Task: estimate the PBEsol result for SiTa in I$\bar{4}$m2, No. 119.
Answer: ΔE$_{f}$ 0.10 eV per atom

Q: What does PBEsol give for a 2D slab of Pb$_{2}$SSe (remark: doubtful)?
A: The electron affinity χ is 3.15 eV.

Task: estimate the PBEsol result for GaAl$_{2}$B$_{3}$P$_{6}$ in P3m1, No. 156 (remark: doubtful: the gap is so narrow that the bands may be inverted).
Answer: hole eff. mass (directional harmonic avg.) 0.370 m_0

Task: estimate the PBEsol result for Cu2GeSe3 in Cc.
Answer: mean atomic volume 21.3 A^3/atom
Measurements on Cu2GeSe3 (Cc) find a volume of 21.48 Å³/atom (293 K, diffraction).

Q: What does PBE give for cubic HfO2 in Fm-3m?
A: The lowest zone-center optical phonon frequency (negative if imaginary) is 217.0 1/cm, the ε$_{∞}$ (isotropic average) is 5.158, the directionally averaged long-wavelength refractive index is 2.271 and the birefringence Δn (n$_{e}$ − n$_{o}$) is 0.000.
Experimentally, HfO2 (phase not stated) has an electronic permittivity of 4 (refractive index squared) and a refractive index of 1.95 (infrared).

Task: estimate the BLYP result for SnSi2O6 in C222 (at 4 GPa) (remark: doubtful).
Answer: hole eff. mass (directional harmonic avg.) 2.352 m_0

Q: What does EAM (force field) give for TiMo$_{6}$ in Fmmm, No. 69 (-0.8% biaxial strain in the (010) plane)?
A: The E$_{strain}$ is 2.693 meV per atom and the half-trace of the in-plane stress tensor (compression negative) is -3.448 GPa.

Q: What does LDA give for Ga2TeS in R-3m?
A: The mean atomic volume is 20.8 A^3/atom.

Task: estimate the LDA result for TiWO$_{4}$ in I$\bar{4}$m2, No. 119 (on the lattice of NbWO4).
Answer: computed bandgap energy 0.00 eV

Q: What does PET-OMat-S (machine-learned potential) give for Pt$_{2}$Ni$_{2}$SiGe$_{3}$ in Pm, No. 6 (-3% biaxial strain in the (001) plane)?
A: The E$_{strain}$ is 17.66 meV per atom and the half-trace of the in-plane stress tensor (compression negative) is -6.312 GPa.

Q: What does PBEsol give for Fe3Co2Ni in P4/mmm?
A: The ΔE$_{f}$ is 0.01 eV per atom.

Task: estimate the GW (G0W0 from PBE) result for PbSnO$_{3}$ in Amm2, No. 38 (+2.25% biaxial strain in the (010) plane).
Answer: computed minimum direct band gap 2.332 eV
Measurements on unstrained PbSnO3 (Fd-3m) find a band gap of 2.8 eV (powder, UV-vis diffuse reflectance).